First-principles data

Formula  Symmetry  System  Functional  Remark  Result  experiment
Ge4Si3C3  Cm  substitutional arsenic on the germanium site (AsGe) (site 3 of 4), 1/12 substitution  DFT-LDA  -  D(E) averaged from about 0.4 eV below to about 0.4 eV above E_F 0.210 states/eV per atom  -
In4Ga4Se5S3  -  sheet  DFT (PBE)  doubtful  IP 6.0 eV  -
(111) AuCu3-type In3Y surface  -  10.5 Å slab  r2SCAN meta-GGA  -  work function φ 4.0 eV  -
(001) B1 TaC surface  -  9.0 Å slab  DFT (PBE)  -  work function φ 3.5 eV  work function 4.3 eV ((001) face, experiment quoted from Aizawa)
Sr2TiNbO6  P4/mmm  -  r2SCAN meta-GGA  -  atomic volume 13 Å3/atom  -
FeN  I-4m2  neutral Fe vacancy, under +2.4% of biaxial strain in the (001) plane, 32-atom cell  DFT-LDA  -  D(E) averaged from about 0.4 eV below to about 0.4 eV above E_F 0.516 states/eV per atom  -
YIrC2  Amm2  (110) surface, 8.5 Å film  DFT (PBE)  -  CBM depth below vacuum 3.4 eV  -
CaV2O6  C2/m  (110) surface, 3.5 Å film  r2SCAN meta-GGA  -  CBM depth below vacuum 4.5 eV  -